| compound | symmetry | system | theory | remark | result | observed |
|---|---|---|---|---|---|---|
| zinc blende Ga0.75Sc0.25N with Al on 25% of the cation sites | - | stress-free, one quasi-random Ga24Sc12Al12N48 cell | r²SCAN | - | lattice parameter a 4.560 angstrom | - |
| rutile tin(IV) oxide | P4$_{2}$/mnm, no. 136 | vanadium-for-Sn substitution, charge +1, atom: Sn with 6 O at 2.03 to 2.15 Å, 3.2 Å from the defect | HSE06 ΔSCF on r2SCAN geometries | such values missed their lab check, which had only other elements | Sn 3d binding energy shift with respect to the pristine bulk 0.55 eV | - |
| AlH(N(CH3)2)2 adsorbed on Al/Ni-terminated NiAl(110) | - | - | r2SCAN+rVV10//rev-vdW-DF2 | the same calculation in rev-vdW-DF2 missed its lab check on binding energies | harmonic-oscillator adsorption free energy at 10 Pa, 200 °C -1.51 eV; harmonic-oscillator adsorption free energy at 10 Pa, 300 °C -1.20 eV; harmonic-oscillator adsorption free energy at 10 Pa, 400 °C -0.89 eV | - |
| gallium monophosphide (GaP) | F$\bar{4}$3m, no. 216 | Si_P at the (111) intrinsic stacking fault, q = -1 | r2SCAN (VASP) | not checked against measurements; uncertain by about 0.005 eV from the potential step across the fault | dopant segregation energy at the site closest to the fault plane, taken from the side of the polar fault with the lower dopant energy, negative values meaning segregation is favored 0.005 eV; minimum segregation energy over sites near the planar fault, for the side of the polar fault on which the defect has the lower energy, negative if bound to the fault -0.002 eV | - |
| clean Ru(0001) | - | RuO4 adsorbed on a full inhibitor layer of C6H6 (bound by C6H6 → C6H6*; 2.5 per nm²), 10 Pa gas pressure, 1.57 nm² cell | transition-state theory on r2SCAN+rVV10 | not checked against measurements; with estimated vibrations | log10 of the equilibrium fractional coverage by the intact molecule at 250 °C, ignoring reactions 0.0 | - |
| a-InGaZnO$_{4}$ | - | O atom (bonded to 2 In and 2 Zn; 3.72 Å from the defect) at an O vacancy holding one H (charge -1; as H on metal; the missing O was bonded to 2 Ga and 2 Zn; nearest metals Zn at 2.0 Å, Ga at 2.0 Å, Zn at 2.0 Å, Ga at 2.4 Å and Zn at 3.3 Å) | r²SCAN | such values missed their lab check; a learned potential made the glass; metals trap two of the electrons, and in HSE06 such forms are almost never as stable as charge +1 | ¹⁷O quadrupole coupling constant (C_Q) -1.97 MHz; quadrupolar asymmetry parameter η$_{Q}$ 0.56 | - |
| SrNi$_{2}$As$_{2}$ | I4/mmm, no. 139 | - | r²SCAN | - | lattice parameter a 4.079 angstrom; cell length c 10.951 angstrom | a = 4.148, c = 10.231 Å (ThCr2Si2-type collapsed tetragonal, single crystal, 300 K, single-crystal XRD) |
| In-Ga-O in the amorphous phase (In:Ga at. ratio 1:1) | - | O atom (bonded to 3 Ga; 3.92 Å from the defect) at interstitial H (charge -1; as H on metal; nearest metals Ga at 1.6 Å, Ga at 2.0 Å, Ga at 2.8 Å, In at 3.2 Å and In at 3.2 Å) | HSE06 on r2SCAN geometries | such values missed their lab check; a learned potential made the glass; usually not the lowest form at this charge | ¹⁷O quadrupole coupling constant (C_Q) 5.49 MHz | - |
| amorphous In-Ga-Zn-O (In:Ga:Zn = 2:1:2) | - | O atom (bonded to 1 In, 1 Ga and 2 Zn; to 1 Ga and 2 Zn without the defect; 2.54 Å from the defect) at interstitial H (charge -1; as H on metal; nearest metals Zn at 1.6 Å, Zn at 1.7 Å, Ga at 2.8 Å, Zn at 3.3 Å and Ga at 3.3 Å) | r²SCAN | not checked against measurements; a learned potential made the glass; usually not the lowest form at this charge; without the cell's charged background, about 0.2 eV higher per unit of positive charge; with the core hole its sign may differ | initial-state O 1s core-level shift (CLS) from the mean O binding energy in the defect-free film -0.01 eV; initial-state ΔBE(O 1s) vs. the same atom without the defect 0.13 eV | - |
| wurtzite-type GaN with calcium substituted on 4.17% and hafnium on 4.17% of the cation sites | - | 0 GPa, Ga$_{44}$Ca$_{2}$Hf$_{2}$N$_{48}$ quasirandom supercell, single configuration | r2SCAN+rVV10 | the same calculation in HSE06 missed its lab check | calculated bandgap energy (counting any defect levels) 2.25 eV | - |
| CH$_{3}$CCH* → CH$_{2}$CCH* + H* on the Si-terminated NiSi$_{2}$(111) surface | - | - | optB88-vdW//rev-vdW-DF2 | the same calculation in rev-vdW-DF2 missed its lab check | activation barrier relative to the adsorbed reactant 1.04 eV; apparent activation energy relative to the gas-phase reactant -0.72 eV | - |
| amorphous SiO$_{2}$ surface bearing 4.1 OH groups per nm² | - | Mo(CO)6 adsorbed on a full inhibitor layer of butanoic acid (bound by nPrCOOH + OH* → C4H7O2* + H2O; 3.4 per nm²), in-plane cell area 1.45 nm² | r2SCAN+rVV10 | one patch of a glass that a learned potential made; the slab has a lower form | smallest separation between an O atom of the molecule and an H atom of an inhibitor 2.60 angstrom; elevation of the precursor's Mo above the highest non-hydrogen atom of the undisturbed layer -0.3 angstrom; net QTAIM (Bader) charge of the adsorbed species -0.02 e | - |
| SiO$_{2}$/Si$_{0.75}$Ge$_{0.25}$(001) strained to Si | - | Si atom (bonded to 1 F at 1.58 Å and 3 O at 1.58 to 1.62 Å; bonded to the added F; 4.4 Å into the amorphous SiO2 from the interface) at an O vacancy with added F (charge 0; spin moment 1 μB; 3.8 Å into the amorphous SiO2 from the interface) in a stack | HSE06 ΔSCF | atoms' shifts narrowly missed their lab check; one small model of the interface; the alloy is an ordered stand-in; the mean of any spin-split line; the frozen core made Si's shifts 12% too large in test molecules | XPS binding-energy shift of Si 2p from the same atom's defect-free value 0.58 eV | - |
| clean NiSi(010) surface (indexed in Pnma with b as the shortest axis) | - | W atom (bonded to 6 F, and to Si of the surface) of intact adsorbed WF6, areal coverage of 0.89 per square nanometer | r2SCAN+rVV10 | the thin slab distorts; the surface is metastable, as it has a lower form; partly dissociated, with a bond stretched by over 18%; at best metastable, as a reacted form is lower | minimum bond distance r$_{min}$(W–F) 1.83 angstrom; d$_{max}$(W–F) 2.25 angstrom; tungsten–silicon bond distance to the surface 2.61 angstrom; height relative to the topmost heavy atom of the surface before adsorption 2.6 angstrom | - |
| amorphous In-Ga-Zn oxide (In:Ga:Zn = 2:2:1) | - | O atom (bonded to 3 In; 3.63 Å from the defect) at interstitial H (charge -1; as a hydroxyl; nearest metals Ga at 2.3 Å, Ga at 2.8 Å, In at 2.9 Å, Zn at 2.9 Å and In at 3.3 Å) | HSE06 on r2SCAN geometries | such values missed their lab check; a learned potential made the glass; metals trap two of the electrons, and in HSE06 such forms are almost never as stable as charge +1; includes a lasting rearrangement of the glass | ¹⁷O quadrupole coupling constant (C_Q) 4.17 MHz | - |
| aqueous reaction Si(SiH$_{3}$)$_{3}$-OH + HF (Si–O cleavage, silicon cluster model) | - | plus 3 explicit H2O, etchant conc. 1 M, proceeding associatively | r2SCAN-D4/SMD//B3LYP-D4 | this method missed its lab check | activation free energy at 25 °C (largest rise from the reactants or any earlier minimum) 62.2 kJ mol⁻¹; log10 of the Eyring rate constant per bond (s⁻¹) at 25 °C and 1 M etchant 1.9 | - |
| SiHCl* → SiH* + Cl* on the Si-terminated Mo$_{3}$Si(110) surface | - | - | RPBE//rev-vdW-DF2 | - | activation barrier relative to the adsorbed reactant 0.64 eV | - |
| Mo(110), with half a layer of O in threefold hollows (2×1) | - | C atom (in C2H5; bonded to 2 H and C, and to 2 Mo of the surface) of reacted ZnEt2 (split into C2H5Zn (on Mo) and C2H5 (on Mo)), coverage 0.89 per nm² | RPBE ΔSCF on r2SCAN+rVV10 geometries | not checked against measurements; other products may be lower | core-level C 1s binding-energy shift (relative to C bonded to 2 H, C and Zn in gaseous ZnEt2, after adding the adsorbate-free surface's work function) -0.98 eV | - |
| amorphous In-Ga-Zn-O (In:Ga:Zn = 2:1:3) | - | Ga atom (neighbours O at 1.85, 1.86 and 1.91 Å; nearest metal Zn at 3.07 Å; 1.67 Å from the defect) with the most spin in its sphere at an O vacancy (charge +1; the missing O was bonded to 1 Ga and 2 Zn; nearest metals Ga at 1.7 Å, Zn at 2.0 Å, Zn at 2.1 Å, Zn at 3.0 Å and Ga at 3.5 Å) | r²SCAN | not checked against measurements; a learned potential made the glass; this method's Ga and In couplings were 30 to 70% too small in two measured radicals; the isotropic part lacks core polarization; this form is never the stable one in HSE06 | Ga-69 isotropic HFCC 1983 MHz; ⁶⁹Ga principal hyperfine coupling (smallest in magnitude) 1915 MHz; ⁶⁹Ga HFC tensor principal value of intermediate magnitude 1916 MHz; largest-magnitude principal component of the gallium-69 hyperfine interaction 2118 MHz | - |
| diamond cubic elemental silicon | Fd$\bar{3}$m, no. 227 | C at an interstitial site complexed with a substitutional Al dopant, charge 0, C2v symmetry, local vibrational mode: the 2nd highest of 3, shared by the defect's C and Al | r²SCAN | - | harm. freq. 766 cm-1; harmonic wavenumber for a supercell of 64 lattice sites with single-k-point sampling 758 cm-1; harmonic wavenumber ν̃ with the defect's carbon-12 atom replaced by carbon-13 745 cm-1 | - |
| reaction [MoOF(OH)$_{2}$(H$_{2}$O)$_{2}$] + HF ⇌ [MoOF$_{2}$(OH)(H$_{2}$O)$_{2}$] + H$_{2}$O in aqueous solution | - | - | r2SCAN-D4/SMD//B3LYP-D4 with no outer waters | not checked against measurements, and ωB97M-V/SMD's mean absolute error on binding constants is 8.1 log units; a structure keeps a stray imaginary mode | log K at 25 °C 5.6 | - |
| ScSi | Cmcm | 0.2 at.% excess Sc | PBEsol + transition-state theory with r2SCAN vibrations | the same calculation in r2SCAN missed its lab check on diffusion in compounds; a lower path may exist | Arrhenius activation energy of the c-axis mass-transport diffusion coefficient of Sc (not the tracer coefficient) at 300 °C 1.88 eV; log10 of the mass-transport (non-tracer) diffusion coefficient of Sc along the c axis in cm²/s at 100 °C -29.0; log10 of the mass-transport (non-tracer) diffusion coefficient of Sc along the c axis in cm²/s at 300 °C -20.2; log10 of the mass-transport (non-tracer) diffusion coefficient of Sc along the c axis in cm²/s at 400 °C -17.7 | - |
| Ta in place of one Cu atom 1.2 Å below the Cu(110) surface | - | - | BEEF-vdW on rescaled rev-vdW-DF2 geometries | the same calculation in rev-vdW-DF2 missed its lab check on pure metals | formation energy of substitutional Ta on the Cu site (referenced to the elemental solids) 1.28 eV; segregation energy E$_{seg}$ with respect to the same type of site at a depth of 3.7 Å (negative if this site is favoured) 0.01 eV | - |
| the gas-phase dissociative ionization e⁻ + BMeCl → BCl⁺ + CH3 + 2 e⁻ | - | - | ωB97M-V//ωB97X-D3(BJ) | not checked against measurements | 0 K thermochemical threshold energy 12.64 eV | - |
| reaction cyclo[CCHCHCHCHCH]* → cyclo[CCCHCHCHCH]* + H* on Mo/Si-terminated tetragonal MoSi2(110) | - | - | rev-vdW-DF2 | - | transition-state C–H bond length for the bond being broken 1.66 angstrom; transition-state imaginary-mode wavenumber with immobile slab atoms, sign dropped 795 cm-1; net Bader charge of the adsorbate at the transition state -1.51 e; ΔZPE‡ (forward) -0.11 eV | - |
| gaseous IrCp(py) | - | name: (cyclopentadienyl)(pyridine)iridium | PBE0-D3(BJ)//ωB97X-D3(BJ) | not checked against measurements; the ion is at best metastable; a dipole-bound anion wouldn't show in this basis | adiabatic electron affinity (rearranged anion) 0.08 eV | - |
| wurtzite GaN | P63mc | Ge on Ga's site next to a vacancy of Ga, charge +1, spin 3/2, about C1 symmetry, nucleus: N with 3 Ga at 1.93 to 1.94 Å, with the most spin | HSE06 | the ground state is unsure | N$_{p}$↑ − N$_{p}$↓ in the atom's PAW sphere 0.548 electrons | - |
| the aqueous cleavage of the B-O bond of B(OH)2-OSi(OH)3 (a cluster model of borosilicate glass) by acid hydrolysis with H3O⁺ | - | no further explicit waters, etchant at 1 mol/L, associative path | ωB97M-V/SMD//B3LYP-D4 | this method missed its lab check; with so few waters the separated reactants lie too high, so the etchant seems too reactive | gas-phase ΔE$_{el}$ part of the activation Gibbs energy at 25 °C 100.3 kJ mol⁻¹; implicit solvation term in ΔG‡ (25 °C) -24.3 kJ mol⁻¹; contribution of the zero-point energy change to the free energy of activation at 25 °C -3.8 kJ mol⁻¹; thermal enthalpy term ΔH‡_therm of the Gibbs energy of activation at 25 °C -0.5 kJ mol⁻¹; −TΔ‡S (25 °C) 4.8 kJ mol⁻¹ | - |
| t-ZrO$_{2}$ (space group P42/nmc) with 3.12% Si on cation sites and 3.12% uncompensated V_O per O site | - | 0 GPa, Zr$_{31}$SiO$_{62}$ quasirandom supercell, single configuration | r2SCAN+rVV10 | this method missed its lab check | ⟨ε^S⟩, static relative permittivity 39.7; smallest principal component of the clamped static dielectric tensor 20.7; intermediate principal component of the static permittivity tensor (clamped) 48.8; maximum principal value of the clamped static dielectric tensor (constant strain) 49.7 | - |
| 3C-SiC (F-43m) with Sb on 1.56% of the C sites (7.6×10²⁰ cm⁻³) | - | periodic array of neutral dopants, at the undoped r2SCAN lattice, no spin-orbit coupling | HSE06 on r2SCAN geometries | not checked against measurements; the valence band edge is ill-defined | valence band edge shift due to doping (lowest split component) -0.190 eV; spectral weight of the lowest VBM-derived level 59 %; energy of the second-lowest VBM-derived level in the doped crystal relative to the undoped VBM 0.362 eV; spectral weight of the second-lowest sublevel of the split valence band edge 38 % | - |
| IrO$_{2}$ (110) surface, no adsorbates | - | etch step HBr(g) → Br (on 1 Ir) + H (on 1 O) (HBr splitting its H-Br bond, starting over Ir and O), 1.20 nm² slab cell | r2SCAN+rVV10 | not checked against measurements | reaction energy from the separated reactants to the product -3.19 eV | - |
| amorphous In-Ga-Zn-O (In:Ga:Zn = 3:2:1) | - | O atom (bonded to 2 In and 1 Ga; 3.29 Å from the defect) at an O vacancy (charge 0; the missing O was bonded to 3 In and 1 Ga; nearest metals Ga at 1.4 Å, In at 1.8 Å, In at 2.3 Å, In at 2.9 Å and Ga at 3.7 Å) | r²SCAN | such values missed their lab check; a learned potential made the glass; the structure isn't a minimum in HSE06 | ¹⁷O quadrupole coupling constant (C_Q) 5.61 MHz; quadrupolar asymmetry parameter η$_{Q}$ 0.72 | - |